CuNb2HS4 (Pmma) was studied in HSE06+D3, where its calculated direct gap Eg^dir equals 1.39 eV and its crystal density equals 5.33 g cm⁻³.
Within HSE06, chalcopyrite ZnSiP2 (I-42d) is found to have a calculated direct gap Eg^dir of 2.00 eV, a crystal density of 3.38 g cm⁻³ and an E_hull (compound itself excluded from the hull) of -146 meV/atom. In experiments on it, the smallest direct gap is 2.96 eV (300 K, electroreflectance) and the density is 3.39 g/cm³ (X-ray).
Ba3 Lu4 O9 (R32) was studied in HSE06, where its calculated direct gap Eg^dir equals 4.70 eV and its calculated Eg (with SOC) equals 4.66 eV. Experimentally, Ba3 Lu4 O9 (R3) has a band gap of 5.64 eV (powder, diffuse reflectance).
Within HSE06, O2 Si1 (Ia-3d) is found to have a calculated direct gap Eg^dir of 7.61 eV. As measured, O2 Si1 (P42/mnm) has an optical gap of 8.75 eV (single crystal, 290 K, optical absorption threshold).
SiAs (P21/m) was studied in r2SCAN, where its calculated direct gap Eg^dir equals 1.35 eV and its calculated Eg (with SOC) equals 1.24 eV. In the lab, SiAs (C2/m) shows a band gap of 1.45 eV (powder, diffuse reflectance).
Within HSEsol, Ba1 S4 Sb1 Y1 (Pnma) is found to have a calculated direct gap Eg^dir of 2.26 eV, a calculated Eg (with SOC) of 2.06 eV, a crystal density of 4.45 g cm⁻³ and an E_hull (compound itself excluded from the hull) of 38 meV/atom.
Within HSE06, O2 Ti1 (Pbcn) is found to have a calculated direct gap Eg^dir of 3.90 eV, a crystal density of 4.34 g cm⁻³ and an E_hull (compound itself excluded from the hull) of 36 meV/atom. In experiments on O2 Ti1 (anatase, I41/amd), the smallest direct gap is 3.5 eV. In experiments on O2 Ti1 (rutile, P42/mnm), the density is 4.25 g/cm³ (from X-ray cell).
Within HSE06, K1 O2 Ta1 (P63/mmc) is found to have a calculated direct gap Eg^dir of 1.96 eV and a calculated Eg (with SOC) of 1.96 eV.
ordered Ge0.75Si0.25O2 (Immm) was studied in HSE06, where its calculated direct gap Eg^dir equals 4.47 eV.
Ba1 La2 S1 Te4 Zn1 (I4/mcm) was studied in HSE06, where its calculated direct gap Eg^dir equals 1.38 eV.
Lu2 O9 Pb6 (Cccm) was studied in HSE06, where its calculated direct gap Eg^dir equals 2.77 eV and its calculated Eg (with SOC) equals 2.65 eV.
Within HSE06, Ni6 O8 Zr1 (Fm-3m) is found to have a calculated direct gap Eg^dir of 3.54 eV.
Ca3 Cu2 Mg2 Sb4 (P-3m1) was studied in HSE06, where its calculated direct gap Eg^dir equals 1.61 eV.
RbCuHfS3 (Cmcm) was studied in HSE06, where its calculated direct gap Eg^dir equals 1.67 eV. In the lab, RbCuHfS3 (Cmcm) shows a band gap of 1.7 eV (powder, diffuse reflectance).
Ba1 In4 Se7 (Pc) was studied in HSEsol, where its calculated direct gap Eg^dir equals 2.10 eV, its calculated Eg (with SOC) equals 2.01 eV, its crystal density equals 5.28 g cm⁻³ and its E_hull (compound itself excluded from the hull) equals 37 meV/atom.
Within HSE06, Lu4C3 (I-43d) is found to have a calculated direct gap Eg^dir of 1.21 eV and a calculated Eg (with SOC) of 1.19 eV.
Ruddlesden-Popper Sr2TiO4 (I4/mmm) was studied in HSE06, where its calculated direct gap Eg^dir equals 3.76 eV, its calculated Eg (with SOC) equals 3.57 eV, its crystal density equals 5.05 g cm⁻³ and its E_hull (compound itself excluded from the hull) equals -11 meV/atom. Experiment gives it an optical gap of 3.46 eV (from a Tauc plot for an indirect gap, at an unstated temperature, by diffuse reflectance, on a powder) and a density of 4.7 g/cm³.
Gd1 Ir3 O6 (C2/m) was studied in HSE06, where its calculated direct gap Eg^dir equals 3.55 eV and its calculated Eg (with SOC) equals 3.28 eV.
hexagonal InGaO3 (P63/mmc) was studied in HSE06, where its calculated direct gap Eg^dir equals 3.51 eV and its calculated Eg (with SOC) equals 3.28 eV. Experimentally, InGaO3 (β-Ga2O3 type, C2/m) has a band gap of 3.3 eV (approximate).
Within HSE06, B3 Ca5 F1 O9 (Cm) is found to have a calculated direct gap Eg^dir of 6.04 eV.
Ca4 Co1 F1 Hf6 O27 Ti5 (P1) was studied in HSE06, where its calculated direct gap Eg^dir equals 4.46 eV and its calculated Eg (with SOC) equals 4.41 eV.
S1 Se2 Ti1 (P21/m) was studied in HSE06, where its calculated direct gap Eg^dir equals 0.71 eV and its calculated Eg (with SOC) equals 0.52 eV.
ordered KIn0.5Ga0.5Sn2 (I-42d) was studied in HSE06, where its calculated direct gap Eg^dir equals 1.02 eV.
Within HSE06, Ba1 O3 Pd1 (P63cm) is found to have a calculated direct gap Eg^dir of 3.61 eV, a crystal density of 6.44 g cm⁻³ and an E_hull (compound itself excluded from the hull) of -30 meV/atom.